TM run on InAs [I4/m] (remark: doubtful: it includes the strain energy of another functional's geometry) finished: formation energy from the elements = 0.09 eV/atom; vs lab value: InAs (F-43m): formation enthalpy = -60 kJ/mol (at 298 K, by tin solution calorimetry)
PET-OMAD-S (machine-learned potential) run on Ba2Cu2SSe2 [C2/m] finished: formation energy from the elements = -1.21 eV/atom
HSE06 run on Ba3InO [Pm-3m] finished: formation energy from the elements = -1.26 eV/atom
RPA@PBEsol run on CrFeCoPb [F-43m] (remark: doubtful: it includes the strain energy of another functional's geometry) finished: formation energy from the elements = 0.44 eV/atom
HSE06 run on Hf3TiBi2P2 [P3m1] finished: formation energy from the elements = -0.92 eV/atom
rev-vdW-DF2 run on GaAlSeS [P3m1] finished: formation energy from the elements = -0.78 eV/atom
HSE06 run on In2C3N6 [R32] finished: formation energy from the elements = 0.13 eV/atom
PBEsol run on Ba3TiZr2O9 [P-3m1] finished: formation energy from the elements = -3.33 eV/atom
PET-OMAD-S (machine-learned potential) run on Mg2PbS3 [P-3m1] finished: formation energy from the elements = -1.14 eV/atom
r2SCAN run on TiPt5 [Cmmm] finished: formation energy from the elements = -0.66 eV/atom
HSE06 run on Ba2Ni2Pt [P-3m1] finished: formation energy from the elements = -0.30 eV/atom
HSE06 run on WPt [Pmma] (remark: doubtful: it includes the strain energy of another functional's geometry) finished: formation energy from the elements = -0.27 eV/atom
HSE06 run on CdLaZnIn2 [I-4m2] (remark: doubtful: it includes the strain energy of another functional's geometry) finished: formation energy from the elements = -0.42 eV/atom
SCAN+rVV10 run on CaGe4O9 [C2] (remark: doubtful: it includes the strain energy of another functional's geometry) finished: formation energy from the elements = -2.14 eV/atom
r2SCAN run on W2IrRu [P4/mmm] finished: formation energy from the elements = -0.10 eV/atom
HSE06 run on LiCuF2 [R-3m] finished: formation energy from the elements = -2.17 eV/atom
PBEsol run on Cu2CdGeS2Se2 [Fmm2] finished: formation energy from the elements = -0.38 eV/atom
r2SCAN+D3(BJ) run on C2Cl4S2 [P21/c] finished: formation energy from the elements = -0.06 eV/atom
LDA run on Sc3AuO6 [P-1] (remark: doubtful: it includes the strain energy of another functional's geometry) finished: formation energy from the elements = -3.04 eV/atom
HSE06 run on ZrTiSi2 [Amm2] (remark: doubtful: it includes the strain energy of another functional's geometry) finished: formation energy from the elements = -0.88 eV/atom
TM run on Zn2C [P63/mmc] finished: formation energy from the elements = 0.99 eV/atom
r2SCAN+D3(BJ) run on Cs3RbSe2 [P-4m2] finished: formation energy from the elements = -1.29 eV/atom
r2SCAN run on V4SiS8 [F-43m] (remark: doubtful) finished: formation energy from the elements = -1.10 eV/atom
mBEEF run on Pb6S3SeTe2 [C2/m] (remark: doubtful: it includes the strain energy of another functional's geometry) finished: formation energy from the elements = -0.48 eV/atom